{"formula": "WMoO6", "sg": "R3m", "case": "at 4 GPa", "xc": "revPBE0", "calculated smallest direct gap [eV]": 4.254}
{"formula": "KIF2", "sg": "P63/mmc", "xc": "WC", "calculated smallest direct gap [eV]": 1.471}
{"formula": "calcium hexafluorozirconate", "sg": "Cmme", "xc": "DD-RSH-CAM", "calculated smallest direct gap [eV]": 12.57}
{"formula": "LiHg2GaTe4", "sg": "I-42m", "xc": "HSE06", "calculated smallest direct gap [eV]": 1.213, "hole mass (harmonic mean over directions) [m_e]": 0.218}
{"formula": "indium niobate", "sg": "I4_1/a", "case": "in the BiNbO4 lattice", "xc": "r2SCAN", "calculated smallest direct gap [eV]": 2.739}
{"formula": "InGaF6", "sg": "R-3", "xc": "PBEsol", "calculated smallest direct gap [eV]": 4.527}
{"formula": "CaZrCl6", "sg": "Fm-3m", "xc": "HSE06", "calculated smallest direct gap [eV]": 4.560}
{"formula": "InAlN2", "sg": "P-4m2", "case": "at 1.5 GPa", "lab value": "Al0.5In0.5N (alloy, wurtzite, P63mc): optical gap = 2.56 eV (film, sputtered on sapphire, degenerate n-type 10^20-10^21 cm-3, Burstein-Moss shifted)", "xc": "HSE06@PBE", "calculated smallest direct gap [eV]": 2.302}
{"formula": "silicon tetrabromide", "sg": "I-42m", "xc": "GW (G₀W₀@PBEsol)", "calculated smallest direct gap [eV]": 7.348}
{"formula": "Ca2PtO4", "sg": "Cmmm", "xc": "WC", "calculated smallest direct gap [eV]": 1.628}
{"formula": "BeZn3Te4", "sg": "P-43m", "case": "-0.75% (111) biaxial strain", "xc": "mBJ", "calculated smallest direct gap [eV]": 2.700}
{"formula": "BaS3", "sg": "Aea2", "case": "+1.2% uniaxial strain along [010]", "lab value": "BaS3 (P-421m): optical gap = 2.6 eV (give or take 0.1, at room temperature, from a Tauc plot of transmittance, on a polycrystalline film)", "xc": "r2SCAN", "calculated smallest direct gap [eV]": 1.399}
{"formula": "In3Al2GaSb6", "sg": "P31m", "case": "(0001) biaxial strain, ε∥ = +1.5%, ε⊥ = 0", "xc": "PBE0-1/3", "calculated smallest direct gap [eV]": 1.767, "energy relative to the unstrained cell [meV/atom]": 5.577, "mean in-plane stress, positive in tension [GPa]": 1.821}
{"formula": "Rb3BAs2", "sg": "C2/c", "xc": "GW (G₀W₀@PBEsol)", "calculated smallest direct gap [eV]": 2.773}
{"formula": "Tl2HSeBr", "sg": "P21/m", "case": "-1.2% biaxial strain in the (001) plane", "xc": "HSE06", "calculated smallest direct gap [eV]": 2.312}
{"formula": "KAlSeTe", "sg": "I2_12_12_1", "case": "uniaxial [010] strain of +3.6%, laterally clamped", "xc": "PBEsol", "calculated smallest direct gap [eV]": 2.237}
{"formula": "AgNaCdSiS4", "sg": "I-4", "case": "in the AgCuCdSiS4 lattice", "xc": "mBJ", "calculated smallest direct gap [eV]": 3.016}
{"formula": "Na2PtI6", "sg": "R-3", "case": "-1.5% uniaxial strain along [11-20]", "xc": "optB86b-vdW", "calculated smallest direct gap [eV]": 1.302}
{"formula": "cesium auride oxide", "sg": "Pm-3m", "xc": "r2SCAN", "remark": "doubtful: the gap is so narrow that the bands may be crossed or inverted", "calculated smallest direct gap [eV]": 0.106}
{"formula": "CdZn2S2Se", "sg": "C222", "case": "(001) biaxial strain, ε∥ = +1.5%, ε⊥ = 0", "xc": "PBEsol", "calculated smallest direct gap [eV]": 0.772}
{"formula": "MgHgZn2S4", "sg": "R3m", "case": "-1.2% biaxial strain in the (0001) plane", "xc": "DD-RSH-CAM", "calculated smallest direct gap [eV]": 2.459}
{"formula": "CdIn2SiO6", "sg": "R3", "case": "(0001) biaxial strain, ε∥ = +2.25%, ε⊥ = 0", "xc": "r2SCAN", "calculated smallest direct gap [eV]": 1.934}
{"formula": "Rb2Na2HfS4", "sg": "C222", "xc": "HISS+SOC", "calculated smallest direct gap [eV]": 4.319, "hole mass (harmonic mean over directions) [m_e]": 1.780}
{"formula": "KMg2GaO4", "sg": "I-42m", "xc": "HSE06", "calculated smallest direct gap [eV]": 4.496, "hole mass (harmonic mean over directions) [m_e]": 4.174}
{"formula": "TeAsF", "sg": "P3m1", "xc": "DD-r2SCANH", "calculated smallest direct gap [eV]": 2.141}
{"formula": "Pb2GeSSe2", "sg": "Imm2", "case": "in the Pb2SnSSe2 lattice", "xc": "HSE06", "calculated smallest direct gap [eV]": 0.967}
{"formula": "RbNaLi2S2", "sg": "P4mm", "xc": "HSE12", "calculated smallest direct gap [eV]": 3.680}
{"formula": "GaBNAs", "sg": "P-6m2", "case": "-3% biaxial strain in the (0001) plane, other dimensions held", "xc": "HSE06+D3", "calculated smallest direct gap [eV]": 0.594, "energy relative to the unstrained cell [meV/atom]": 55.32, "mean in-plane stress, positive in tension [GPa]": -18.99}
{"formula": "Be2Zn3Se4Te", "sg": "R3m", "case": "-3% (11-20) biaxial strain", "xc": "HSE06", "calculated smallest direct gap [eV]": 2.561, "energy relative to the unstrained cell [meV/atom]": 16.71, "mean in-plane stress, positive in tension [GPa]": -4.177}
{"formula": "HgSc2Se2Te2", "sg": "C2", "case": "+1.5% (001) biaxial strain", "xc": "r2SCAN0", "calculated smallest direct gap [eV]": 2.962}
{"formula": "ScGa2Al2N5", "sg": "R3m", "xc": "GW (G₀W₀@HSE06)", "calculated smallest direct gap [eV]": 4.214}
{"formula": "AlBN2", "sg": "Pmc2_1", "case": "external pressure of 2 GPa", "xc": "WC", "calculated smallest direct gap [eV]": 4.573}